Compound	Symmetry	Case	Functional	Result	measured
geikielite (magnesium metatitanate)	R-3	Ru replacing Mg, 1 in every 8 substituted	DFT-r2SCAN	calculated maximum gap around the Fermi energy 2.246 eV; calculated energy separation between the highest filled and lowest empty states 1.277 eV	undoped MgTiO3 (geikielite, R-3): band gap = 3.7 eV
Hg2Zn3Se2Te3	Cm	-	HISS+SOC	calculated maximum gap around the Fermi energy 0.838 eV; calculated energy separation between the highest filled and lowest empty states 0.838 eV	-
delafossite ScCuO2	R-3m	Cr replacing Sc, 1 in every 7 substituted	revPBE0	calculated maximum gap around the Fermi energy 4.315 eV; calculated energy separation between the highest filled and lowest empty states 4.315 eV; total spin magnetic moment of the cell 3 μB; largest atomic spin magnetic moment 2.888 μB	undoped ScCuO2 (3-layer polytype, R-3m): optical gap = 3.88 eV (powder, UV-vis absorption spectra)
CsBiSe2	R-3m	Sn substituting for Bi, 1 in 7	DFT-HSE06	calculated maximum gap around the Fermi energy 0.831 eV; calculated energy separation between the highest filled and lowest empty states 0.616 eV; total spin magnetic moment of the cell 1 μB; largest atomic spin magnetic moment 0.218 μB	-